We ran DFT-r2SCAN on the 193Ir Mössbauer resonance in Ir$_{2}$La$_{2}$Ge$_{2}$C (C2/m) and found that its Ir Mössbauer ΔE$_{Q}$ is -0.93 mm/s, its V$_{zz}$(Ir) is -5.59 ×10²¹ V/m² and its η$_{Q}$(Ir) is 0.68. We ran DFT-r2SCAN on the 197Au Mössbauer resonance in AuPtSb$_{4}$ (P2$_{1}$/c) and found that its Au Mössbauer ΔE$_{Q}$ is -0.21 mm/s, its V$_{zz}$(Au) is -1.84 ×10²¹ V/m² and its η$_{Q}$(Au) is 0.80. When the 193Ir Mössbauer spectrum of Y3Ir2Au (P4/mmm) is calculated with DFT-r2SCAN, the Ir Mössbauer ΔE$_{Q}$ is -0.04 mm/s. We ran r2SCAN+rVV10 on HgMnAl4Se8 (P-4) and found that its V$_{zz}$(Hg) is 4.04 ×10²¹ V/m², its η$_{Q}$(Hg) is 0.00, its absolute value of the nuclear quadrupole coupling constant of mercury is 37.8 MHz and its highest NQR transition frequency for Hg is 18.9 MHz. When Cl on O's site in HfNb3O6 (R-3) (site 18f at 0.02 0.2 0.67, in the growth that favours it most) is calculated with r2SCAN with HSE06 band edges, the energy of formation for net charge +1 with the electron chemical potential at the VBM is 0.53 eV. We ran r2SCAN+rVV10 with HSE06 band edges on Ge$_{3}$N$_{4}$ (10-10) (P31c) on a BiSe$_{2}$ (100) (C2/m) substrate and found that its valence band offset E$_{v}$(Ge$_{3}$N$_{4}$) − E$_{v}$(BiSe$_{2}$) is -1.18 eV and its conduction band offset E$_{c}$(Ge$_{3}$N$_{4}$) − E$_{c}$(BiSe$_{2}$) is 1.94 eV. When Ti3InN (Cmmm) is calculated with DFT-r2SCAN, the stiffness coefficient c$_{44}$ is 42.6 GPa. When Zn$_{4}$AgPt$_{3}$ (Pmmm) is calculated with DFT-r2SCAN, the η$_{Q}$(Ag) is 0.27. We ran DFT-r2SCAN on Au$_{6}$MgCa$_{3}$Ge$_{4}$ (Imm2) and found that its η$_{Q}$(Mg) is 0.04. When CdHgS$_{2}$ (P3m1) is calculated with r2SCAN+rVV10, the rms atomic displacement of mercury per Cartesian direction at 0 K is 0.049 Å, the rms atomic displacement of cadmium per Cartesian direction at 0 K is 0.048 Å and the rms atomic displacement of sulfur per Cartesian direction at 0 K is 0.054 Å. When electrons in ScZn3P3 (P63/mmc) is calculated with r2SCAN with spin–orbit coupling (remark: The undoped crystal's own electrons and holes change the coefficient by 10 μV/K or more up to 10¹⁸ per cm³ at 300 K, up to 10¹⁹ at 600 K and up to 10²⁰ at 900 K, and the second set's often at heavier doping and lower temperature too. Those values, of which some even have their sign reversed, hang on the gap, and on giving electrons and holes the same relaxation time. r2SCAN usually makes a gap too narrow), the maximum PF/τ at 300 K is 31 ×10¹⁰ W/(m K² s) and the maximum PF/τ at 600 K is 56 ×10¹⁰ W/(m K² s). We ran DFT-r2SCAN on Co3CrS4 (Cm) and found that its Bader volume averaged over Co sites is 12.4 Å³, its Bader volume averaged over Cr sites is 9.9 Å³ and its Bader volume averaged over S sites is 24.5 Å³. We ran DFT-r2SCAN on Sm5Rh4 (Pnma) and found that its E$_{form}$ is -0.75 eV/atom. In the lab, it shows a formation enthalpy of -598 kJ/mol (by direct synthesis calorimetry). We ran GW (G0W0 from r2SCAN) on CoSb$_{3}$ skutterudite and found that its computed E$_{gap}$ is 0.63 eV. In the lab, it shows a band gap of 0.04 eV (skutterudite, single crystal, Shubnikov-de Haas). We ran DD-RSH-CAM on interstitial Ti in lithium niobate-type TiMgO$_{3}$ and found that its (+4/+3) thermodynamic transition level above the valence band edge is 4.09 eV and its (+4/+3) thermodynamic transition level below the conduction band edge is 2.37 eV. We ran DFT-r2SCAN on the 193Ir Mössbauer resonance in IrRh (I4$_{1}$/amd) and found that its Ir Mössbauer ΔE$_{Q}$ is -0.21 mm/s, its V$_{zz}$(Ir) is -1.39 ×10²¹ V/m² and its η$_{Q}$(Ir) is 0.00. When Pd$_{8}$FeV$_{2}$ (C2/m) is calculated with r2SCAN with spin–orbit coupling, the magnetic anisotropy energy density is 0.22 MJ/m³ and the magnetic anisotropy ΔE is 0.074 meV per magnetic atom. When GaAu$_{6}$Mn$_{2}$ (P4$_{2}$/mnm) is calculated with r2SCAN with spin–orbit coupling, the Mn orbital moment for magnetization along the c axis is -0.004 Bohr magnetons and the orbital moment per Mn atom (M ∥ a) is -0.007 Bohr magnetons. When HfPdAu (C2/m) is calculated with DFT-r2SCAN, the V$_{zz}$(Au) is -18.6 ×10²¹ V/m² and the η$_{Q}$(Au) is 0.21. When IrCa$_{2}$ (I4/mcm) is calculated with DFT-r2SCAN, the V$_{zz}$(Ir) is -28.3 ×10²¹ V/m² and the η$_{Q}$(Ir) is 0.00. We ran DFT-r2SCAN on GaInIrCa (Cmc2$_{1}$) and found that its absolute value of the nuclear quadrupole coupling constant of iridium is 189 MHz and its highest NQR transition frequency for Ir is 94.7 MHz. When C$_{6}$H$_{8}$N$_{2}$O$_{2}$ (P2$_{1}$/c) is calculated with r2SCAN+rVV10 shifted to the HSE06 gap, the reciprocal dispersive power is 7.4. When conduction-band electrons in Bi$_{3}$AsSe$_{3}$ (P2$_{1}$/m) is calculated with HSE06 with spin–orbit coupling, the maximum PF/τ at 300 K is 11 ×10¹⁰ W/(m K² s). When Fe$_{4}$DyBaO$_{7}$ (P1) is calculated with r2SCAN+U, the rms vibrational amplitude of Ba in the a direction at 298 K is 0.112 Å, the square root of the b-axis mean-square displacement of Ba at 298 K is 0.120 Å, the rms vibrational amplitude of barium in the c direction at 298 K is 0.110 Å, the rms vibrational amplitude of Dy in the a direction at 298 K is 0.082 Å, the square root of the b-axis mean-square displacement of Dy at 298 K is 0.078 Å and the rms vibrational amplitude of dysprosium in the c direction at 298 K is 0.079 Å. We ran DFT-r2SCAN on In$_{3}$Pt$_{2}$Ba$_{4}$ (C2/m) and found that its V$_{zz}$(Pt) is 22.0 ×10²¹ V/m² and its η$_{Q}$(Pt) is 0.11. We ran r2SCAN with spin–orbit coupling on conduction-band electrons in CuYOSe (P4/nmm) and found that its maximum PF/τ at 300 K is 3.7 ×10¹⁰ W/(m K² s). We ran r2SCAN+rVV10 on MnMg$_{4}$Te$_{4}$Se (I-4) and found that its rms vibrational amplitude of selenium in the c direction at 298 K is 0.124 Å and its rms vibrational amplitude of selenium in a direction perpendicular to c at 298 K is 0.122 Å. We ran r2SCAN+U on CaFeTiP$_{3}$O$_{12}$ (R3c) (temp. 300 K) and found that its lattice thermal conductivity (κ$_{l}$) along [100] is 2.3 W/m-K, its κ$_{L}$ along b is 2.3 W/m-K and its κ$_{L}$ along c is 1.9 W/m-K. When VLaO$_{3}$ (P2$_{1}$/c) is calculated with r2SCAN+U, the stiffness coefficient c$_{46}$ is -1.4 GPa. We ran r2SCAN+rVV10 on the Sr$_{3}$V$_{2}$O$_{8}$ (0001) (R-3m)/SiC$_{2}$N$_{4}$ (111) (Pn-3m) interface and found that its work of separation W$_{sep}$ is 0.93 J/m². When PdBiCl$_{6}$ (C2/m) is calculated with r2SCAN+rVV10 shifted to the HSE06 gap, the refractive index at 589 nm is 1.46. We ran r2SCAN with spin–orbit coupling on MgVIr2 (P4/mmm) and found that its Ir orbital moment for magnetization along the c axis is 0.006 Bohr magnetons and its orbital moment per Ir atom (M ∥ a) is 0.014 Bohr magnetons.